We ran r²SCAN on WMoS$_{2}$Se$_{2}$ (P-6m2, hexagonal) (remark: doubtful: it includes the strain energy of another functional's geometry) and found that its enthalpy of formation is -0.79 eV per atom.
When GaS (gallium sulfide) (P6$_{3}$mc, hexagonal) is calculated with r2SCAN+D3(BJ)-ATM, the reciprocal of the direction-averaged inverse hole effective mass is 0.502 m_0.
We ran r²SCAN on MnCoPd3Ni3 (P-4m2) and found that its net spin moment is 1.17 μB/atom.
When a sheet of BiSbTe3 (+1.5% biaxial strain in its plane) is calculated with r²SCAN (remark: doubtful), the conduction band minimum below the vacuum level is 4.62 eV.
When cubic Ag2O (Pn-3m) (at 2 GPa) is calculated with LDA (remark: doubtful: the gap is so narrow that the bands may be crossed or inverted), the computed energy band gap is 0.14 eV. Measurements on Ag2O (Pn-3m) at ambient pressure find a band gap of 1.2 eV.
When TiNbSi$_{4}$ (titanium niobium silicide) (F222, orthorhombic) is calculated with PET-OMat-S (machine-learned potential), the V/N is 14.5 Å³/atom.
We ran revPBE+D3(BJ) on Cs$_{2}$LiInCl$_{6}$ (cesium lithium indium chloride) (P4/mmm, tetragonal) and found that its V/N is 29.4 Å³/atom. Experiment gives Cs2LiInCl6 (R-3m) a volume of 28.02 Å³/atom (diffraction).
We ran revPBE on Mn$_{2}$BiCl (manganese bismuth chloride) (P3m1, trigonal) (1.5 GPa) and found that its net spin moment is 0.00 μB/atom.
We ran SevenNet-0 (machine-learned potential) on Ba$_{2}$SiN$_{2}$Cl$_{2}$ (C2/m, monoclinic) and found that its compression modulus is 27 GPa.
We ran PET-OMAD-S (machine-learned potential) on Li2NaGa2 (I4/mmm) and found that its enthalpy of formation is -0.04 eV per atom.
When tetragonal WSi$_{2}$ is calculated with PBE, the V/N is 13.7 Å³/atom. In experiments on it, the volume is 13.48 Å³/atom (diffraction).
We ran PBE+U on Pb$_{2}$FeSi$_{2}$O$_{7}$ (P-42$_{1}$m, tetragonal) and found that its a is 8.267 angstrom and its cell length c is 5.318 angstrom.